First-principles data

r2SCANh gives tetragonal Ga$_{2}$GeTe [I$\bar{4}$2d] a volume per atom of 26.3 A^3/atom. r2SCAN+rVV10 gives orthorhombic NbFeSi [Pnma] a volume per atom of 13.8 A^3/atom. rev-vdW-DF2 predicts that orthorhombic YPo$_{3}$ [Cmcm] has a volume per atom of 33.4 A^3/atom. r2SCAN predicts that Ni3Ti-type HfPd$_{3}$ has a volume per atom of 15.7 A^3/atom. Measurements on HfPd3 (P63/mmc) find a volume of 15.57 Å³/atom (diffraction).